First-principles data

Within DFT-HSE06, Sc4C3 in I-43d (remark: with a line 97% as strong at 336 cm⁻¹) is found to have a strongest infrared line in HSE06 of 494 cm⁻¹.
Zn2Mo3O8 in P63mc was studied in r2SCAN+U, where its volume equals 11.0 Å³/atom. In experiments on Zn2Mo3O8 (P63mc), the volume is 11.03 Å³/atom (293 K, diffraction).